Calculated properties

revPBE+D3 run on η-TiNi3 [P63/mmc] finished: average volume per atom = 11.1 Å^3/atom [measured: volume 11.67 Å³/atom (diffraction)]
MS2 run on 1T-TiSe2 [#164] finished: average volume per atom = 23.1 Å^3/atom [measured: volume 21.80 Å³/atom (diffraction)]
rVV10 run on NaV2O4 [#15] finished: average volume per atom = 11.8 Å^3/atom [measured: volume 11.58 Å³/atom (293 K, diffraction)]
r2SCANh run on IrAs3 [#204] finished: average volume per atom = 19.1 Å^3/atom [measured: volume 18.97 Å³/atom (diffraction)]
r2SCAN+D4 run on AgNbO3 [#57] finished: average volume per atom = 12.1 Å^3/atom [measured: volume 12.15 Å³/atom (292 K, diffraction)]
B3LYP run on La3S4 [I-43d] finished: average volume per atom = 25.0 Å^3/atom [measured: volume 23.52 Å³/atom (diffraction)]
hybrid DFT (HSE06) run on tetragonal TlSe [I4/mcm] finished: average volume per atom = 29.6 Å^3/atom [measured: volume 28.02 Å³/atom (diffraction)]
vdW-DF2 run on rutile MgF2 [#136] finished: average volume per atom = 11.5 Å^3/atom [measured: volume 10.88 Å³/atom (diffraction)]
HSE06+D3 run on InSb finished: average volume per atom = 33.5 Å^3/atom [measured: volume 34.12 Å³/atom (diffraction)]
vdW-DF3-opt2 run on M'-YTaO4 [#13] finished: average volume per atom = 12.2 Å^3/atom [measured: volume 12.21 Å³/atom (diffraction)]
OFR2 run on Sn2P2Se6 [#14] finished: average volume per atom = 25.3 Å^3/atom [measured: volume 25.23 Å³/atom (diffraction)]
r2SCAN-L run on MgBr2 [#164] finished: average volume per atom = 27.4 Å^3/atom